Relaxed structures from a DFT study of Bi on S's site in CdS (P63mc)

They can include metastable forms and reference structures, such as a clean host or a free molecule. Learned potentials proposed many of the starting structures, and made any amorphous part.

A periodic cell (BiCd24S23, net moment 1 μB), relaxed in DD-RSH-CAM with forces of up to 0.11 eV/Å left:
48
Lattice="8.2872 0 -6.7361 -4.1436 7.1769 -6.7361 4.1436 7.1769 6.7361" pbc="T T T"
Cd 4.194 4.814 -10.094
Cd 1.81 8.232 -9.874
S 4.162 4.782 -7.566
S 6.258 8.325 -7.445
S 2.034 8.362 -7.413
Cd 4.171 9.58 -6.796
Cd 2.083 5.926 -6.718
Cd 6.238 5.919 -6.67
Cd -0.071 9.566 -6.658
S 4.167 2.409 -4.253
Bi 8.341 2.413 -4.257
S -2.008 5.874 -4.275
S 2.126 5.981 -4.198
S 6.149 6.092 -4.16
S 4.126 9.597 -4.24
S 8.287 9.614 -4.206
S 6.227 13.147 -4.168
S -0.012 9.552 -4.139
Cd 0.071 4.751 -3.459
Cd 2.097 8.377 -3.387
Cd 6.198 8.476 -3.374
Cd 4.128 11.951 -3.393
Cd 4.171 4.773 -3.338
Cd 8.21 5.017 -3.224
Cd -1.918 8.141 -3.21
S 2.128 1.174 -0.96
S 10.316 8.334 -0.961
S -0.013 4.83 -0.947
S 4.15 11.963 -0.858
S 4.124 4.757 -0.811
S 2.072 8.367 -0.848
S 6.211 8.373 -0.839
S -0.015 11.971 -0.832
S 8.286 4.841 -0.713
Cd -0.005 2.381 -0.31
Cd 8.309 9.55 -0.064
Cd 2.068 13.176 -0.064
Cd 2.037 5.965 -0.034
Cd 6.165 5.988 0.014
Cd 10.385 6.022 0.033
Cd 0.03 9.589 0.004
Cd 4.137 9.571 -0.046
S 2.053 5.979 2.5
S 6.19 5.954 2.539
S 4.166 9.541 2.482
Cd 2.067 8.376 3.257
Cd 6.242 8.358 3.26
Cd 4.103 4.785 3.374

A periodic cell (BiCd24S23, charge -1), relaxed in DD-RSH-CAM:
48
Lattice="8.2872 0 -6.7361 -4.1436 7.1769 -6.7361 4.1436 7.1769 6.7361" pbc="T T T"
Cd 4.175 4.856 -10.091
Cd 1.929 8.302 -10.016
S 4.163 4.78 -7.557
S 1.996 8.337 -7.472
S 6.259 8.322 -7.458
Cd 4.13 9.554 -6.858
Cd 2.067 5.936 -6.738
Cd 6.245 5.924 -6.662
Cd -0.071 9.541 -6.669
Cd 6.222 13.193 -6.665
S 4.154 9.563 -4.278
S 4.071 2.388 -4.244
Bi 8.298 2.395 -4.209
S -2.021 5.936 -4.244
S 2.154 5.966 -4.209
S 0.095 9.558 -4.152
S 8.282 9.642 -4.201
S 6.202 6.05 -4.145
S 6.169 13.088 -4.147
Cd 0.065 4.798 -3.463
Cd 4.203 4.737 -3.353
Cd 2.156 8.35 -3.382
Cd 6.214 8.445 -3.386
Cd 4.093 11.905 -3.386
Cd 8.333 4.961 -3.272
Cd -1.918 8.288 -3.26
S -0.014 4.83 -0.951
S 2.091 1.168 -0.937
S 10.307 8.334 -0.937
S 4.121 4.746 -0.819
S 2.068 8.359 -0.845
S 6.202 8.366 -0.847
S 4.123 11.947 -0.846
S -0.03 11.972 -0.826
S 8.283 4.835 -0.733
Cd -0.019 2.394 -0.205
Cd 2.038 5.949 -0.025
Cd 6.169 5.976 0.007
Cd 8.301 9.549 -0.029
Cd 0.018 9.584 0.007
Cd 4.133 9.558 -0.027
Cd 2.051 13.177 -0.029
S 6.176 5.941 2.535
S 2.117 6.07 2.494
S 4.153 9.582 2.496
Cd 6.194 8.334 3.288
Cd 2.062 8.437 3.293
Cd 4.088 4.77 3.373

A periodic cell (BiCd24S23, charge +2, net moment 1 μB), relaxed in DD-RSH-CAM:
48
Lattice="8.2872 0 -6.7361 -4.1436 7.1769 -6.7361 4.1436 7.1769 6.7361" pbc="T T T"
Cd 4.159 4.833 -10.078
Cd 1.694 8.243 -9.919
S 4.156 4.753 -7.572
S 2.1 8.379 -7.518
S 6.268 8.326 -7.386
Cd 2.102 5.951 -6.759
Cd 4.183 9.559 -6.751
Cd 6.218 5.895 -6.704
Cd -0.002 9.529 -6.676
Cd 6.29 13.131 -6.678
S 4.142 2.435 -4.282
Bi 8.81 2.805 -4.311
S -2.128 6.019 -4.302
S 2.129 5.981 -4.241
S 6.096 6.064 -4.185
S 0.143 9.459 -4.164
S 8.242 9.613 -4.203
S 4.114 9.654 -4.217
S 6.233 13.205 -4.168
Cd -0.005 4.841 -3.631
Cd 2.084 1.236 -3.402
Cd 6.134 8.479 -3.389
Cd 4.094 12.019 -3.395
Cd 4.109 4.764 -3.297
Cd 2.205 8.308 -3.298
Cd -0.021 11.818 -3.326
Cd -1.697 8.152 -3.086
Cd 8.044 5.494 -2.863
S -0.105 4.843 -1.106
S 2.091 1.235 -0.892
S 6.218 8.331 -0.866
S 10.328 8.285 -0.933
S 4.149 11.989 -0.859
S 4.123 4.731 -0.784
S 2.096 8.278 -0.761
S -0.001 11.932 -0.824
S 8.239 4.86 -0.544
Cd -0.063 2.461 -0.351
Cd 1.964 5.845 -0.13
Cd 8.279 9.534 -0.084
Cd 4.159 9.582 -0.124
Cd 2.064 13.201 -0.109
Cd 0.076 9.561 0.009
Cd 6.068 6.023 0.14
S 1.772 5.105 2.379
S 4.19 9.577 2.421
S 6.092 6.002 2.636
Cd 2.091 8.791 3.388

A periodic cell (BiCd24S23, net moment 1 μB), relaxed in HSE06:
48
Lattice="8.2872 0 -6.7361 -4.1436 7.1769 -6.7361 4.1436 7.1769 6.7361" pbc="T T T"
Cd 4.165 4.806 -10.07
Cd 1.96 8.172 -9.919
S 4.16 4.784 -7.545
S 2.003 8.348 -7.42
S 6.212 8.357 -7.448
Cd 4.1 9.606 -6.796
Cd 2.071 5.927 -6.715
Cd 6.233 5.932 -6.65
Cd 6.242 13.212 -6.673
Bi 8.281 2.422 -4.252
S -2.066 5.942 -4.267
S 4.22 2.37 -4.234
S 2.142 5.966 -4.194
S -0.028 9.585 -4.165
S 4.13 9.561 -4.24
S 8.281 9.611 -4.198
S 6.183 13.05 -4.159
S 6.223 6.035 -4.142
Cd 0.035 4.8 -3.478
Cd 4.199 4.743 -3.354
Cd 2.086 8.365 -3.405
Cd 6.202 8.42 -3.378
Cd 4.086 11.908 -3.37
Cd 8.385 4.993 -3.25
Cd -1.837 8.161 -3.168
S 2.114 1.175 -0.982
S -0.03 4.853 -0.961
S 2.041 8.381 -0.867
S 10.335 8.356 -0.923
S 4.12 4.769 -0.823
S 6.205 8.381 -0.838
S -0.025 11.979 -0.832
S 4.126 11.96 -0.835
S 8.295 4.859 -0.728
Cd 0.033 2.402 -0.285
Cd 2.034 5.973 -0.053
Cd 4.121 9.56 -0.053
Cd 2.054 13.188 -0.068
Cd 4.061 2.395 0.034
Cd 6.173 5.991 -0.004
Cd 0.015 9.603 0.017
Cd 8.305 9.55 -0.035
S 6.2 5.962 2.525
S 2.136 6.089 2.476
S 4.173 9.589 2.477
Cd 6.25 8.375 3.235
Cd 2.086 8.446 3.296
Cd 4.112 4.822 3.376

A periodic cell (BiCd24S23, net moment 1 μB), relaxed in DD-RSH-CAM with forces of up to 0.11 eV/Å left:
48
Lattice="8.2872 0 -6.7361 -4.1436 7.1769 -6.7361 4.1436 7.1769 6.7361" pbc="T T T"
Cd 4.149 4.816 -10.07
Cd 1.942 8.192 -9.952
S 4.173 4.784 -7.543
S 2.012 8.345 -7.441
S 6.23 8.349 -7.428
Cd 4.11 9.593 -6.804
Cd 2.083 5.932 -6.72
Cd 6.249 5.923 -6.652
Cd 6.254 13.212 -6.665
Bi 8.26 2.437 -4.257
S -2.091 5.984 -4.258
S 4.179 2.37 -4.237
S 2.127 5.968 -4.196
S 4.132 9.545 -4.246
S -0.012 9.586 -4.165
S 8.269 9.619 -4.197
S 6.162 13.048 -4.154
S 6.238 5.995 -4.135
Cd 0.009 4.816 -3.483
Cd 4.18 4.742 -3.358
Cd 2.088 8.365 -3.401
Cd 6.202 8.4 -3.386
Cd 4.072 11.895 -3.373
Cd 8.408 4.996 -3.229
Cd -1.839 8.209 -3.152
S 2.118 1.181 -0.967
S -0.018 4.844 -0.964
S 10.332 8.344 -0.94
S 2.058 8.378 -0.862
S 4.133 4.766 -0.826
S 6.216 8.376 -0.845
S -0.015 11.98 -0.829
S 4.135 11.961 -0.836
S 8.307 4.85 -0.718
Cd 0.018 2.397 -0.286
Cd 2.046 5.967 -0.061
Cd 2.067 13.191 -0.064
Cd 4.08 2.393 0.036
Cd 6.181 5.992 0
Cd 8.315 9.548 -0.035
Cd 0.031 9.605 0.018
Cd 4.137 9.562 -0.049
S 6.187 5.959 2.529
S 2.133 6.085 2.466
S 4.16 9.601 2.482
Cd 6.227 8.37 3.249
Cd 2.072 8.448 3.281
Cd 4.099 4.816 3.379
